Calculated properties

formula & space group & system & measured & theory & remark & result \\
\hline
N$_{3}$Y$_{2}$Zr & I4/mmm & - & - & r2SCAN & - & C33 402.4 GPa; C44 139.1 GPa; ν$_{H}$ 0.201; longitudinal sound speed in the polycrystalline material 7.828 km/s; aggregate shear-wave velocity V$_{S}$ 4.786 km/s; θ$_{D}$^el 658.1 K \\
Ta$_{3}$W$_{2}$Zr & P4/mmm & uniaxially strained by +2% along [001] & - & PBEsol & - & lowest zone-centre optic mode frequency (negative when imaginary) 63.75 cm^-1 \\
Ru$_{3}$Ti & P6$_{3}$/mmc & - & - & r2SCAN+SOC & - & atomic volume 14.0 Å3/atom \\
CoPt$_{8}$ & I4/mmm & ε$_{biax}$ = -0.75% in the (001) plane & - & r2SCAN & - & length of lattice vector a 8.244 Å; c-axis lattice parameter 3.935 Å; D$_{calc}$ 20.11 g/cc; mean nearest-neighbour distance 2.698 Å; shortest Pt–neighbor distance in the first coordination shell 2.683 Å; maximum distance from Pt to its first-shell neighbors 2.831 Å \\
Se$_{6}$Sn$_{3}$TaTe$_{2}$ & P2/m & - & - & r2SCAN & doubtful: it includes the strain energy of another functional's geometry & formation energy -0.42 eV atom⁻¹ \\
BCa$_{2}$Co$_{2}$Si & C2/m & - & - & PBEsol & - & atomic volume 17.4 Å3/atom \\
AuNbTa & P4/nmm & - & - & SG4 & - & atomic volume 17.3 Å3/atom \\
Cd$_{4}$MgTe$_{5}$ & I$\bar{4}$ & - & - & HSE06 & - & electron effective mass m* 0.12 m0 \\
Au$_{3}$Cu & I4/mmm & ε$_{biax}$ = -2.4% in the (100) plane & unstrained Au3Cu (Pm-3m): volume 15.58 Å³/atom (diffraction) & r2SCAN+D4 & - & atomic volume 15.9 Å3/atom \\
rhombohedral Se & R$\bar{3}$ & under 4 GPa & Se (rhombohedral (Se6 rings), R-3) at ambient pressure: band gap 1.9 eV & DD-PBE0 & - & calculated electronic band gap 1.41 eV \\
Ag$_{2}$Cs$_{2}$Te$_{4}$Ti & C222 & - & - & r2SCAN & without LO-TO splitting & highest optical phonon frequency at Γ 276 cm^-1 \\
C$_{4}$CdHgN$_{4}$S$_{3}$Se & P1 & - & - & r2SCAN & - & static dielectric constant ε$_{0}$ 6.5 \\
TiNiCoAl & F-43m & at 8 GPa & - & r2SCAN & - & atomic volume 11.8 Å3/atom \\
Ge$_{5}$Si$_{3}$ & Cm & - & - & PET-OMat-S (machine-learned potential) & - & lowest zone-centre optic mode frequency (negative when imaginary) 69.06 cm^-1 \\
Au$_{2}$HgS$_{3}$SiTe & Cm & - & - & HSE06 & - & D$_{calc}$ 6.639 g/cc; mean nearest-neighbour distance 2.298 Å; length of lattice vector a 9.476 Å; cell length b 7.638 Å; c-axis lattice parameter 7.274 Å; cell angle beta (conventional cell) 126.5 deg \\
La$_{2}$Sr & I4/mmm & - & - & PBEsol & - & θ$_{D}$^el 154.6 K \\